Simulation summary

crystal, space group, functional, volume [Å³/atom], expt.
ZnZr(BO3)2, R-3, HSE, 10.0, -
Ba2Ti2Fe2As4O, I4/mmm, r²SCAN, 20.7, "volume = 20.16 Å³/atom (298 K, diffraction)"
LiNiO2, C2/c, HSE, 8.3, -
La2AlO3N, I4mm, r2SCAN+D4, 12.9, -
BaGeOS2, P212121, r2SCAN+rVV10, 24.4, -
HgAl2Te4, I-42m, r2SCAN+rVV10, 31.9, -
Lu2MnPt2, Immm, r²SCAN, 19.9, -
Rb2K2OF2, Cmmm, r²SCAN, 24.1, -
FeB3, C2/m, r²SCAN, 7.4, -
LiScCuGa, F-43m, r²SCAN, 14.6, -
Li5Ni2H13, P4/m, r²SCAN, 8.6, -
BiCo2F9, C2, r2SCAN+U, 13.7, -
NaFeSiF7, Imma, r²SCAN, 13.4, -
double perovskite Ca2MgWO6, -, r2SCAN+U, 11.6, "volume = 11.60 Å³/atom (293 K, diffraction)"
Co2H, P-3m1, r²SCAN, 7.7, -
BaCu2P4, Fddd, r²SCAN, 18.8, -
K2SeO3, P63, GGA-PBE, 19.9, -
NaCuMnSe2, P3m1, r²SCAN, 20.8, -
CsTaCl6, R-3, GGA-PBE, 33.9, -
YCuTeSe, P3m1, r²SCAN, 25.3, -
Y3C4S, Immm, r²SCAN, 15.9, -
Ti4NbS5, P-6m2, r²SCAN, 15.0, -
CsSnSbSe3, Cm, r2SCAN+rVV10, 34.7, -
Sr2GaTaO6, C2/m, r2SCAN+rVV10, 12.2, "Sr2GaTaO6 (I4/m): volume = 12.27 Å³/atom (298 K, diffraction)"
Ba2Y5H12, I4/mmm, r²SCAN, 15.2, -
TaNb3O6, R-3, r²SCAN, 13.7, -
CsK2Cd3As3, P-62m, HSEsol, 31.3, -
Sr3Co(CN)3, P63/m, r²SCAN, 17.6, -
Sr2Mn3AsP3, Imm2, r²SCAN, 20.8, -
TbThN2F, P3m1, r²SCAN, 15.7, -
Ba2Ca3Si7, P-62m, r²SCAN, 24.7, -
Ba3P14, C2, r2SCAN+rVV10, 27.7, Ba3P14 (P21/c): volume = 24.94 Å³/atom (diffraction)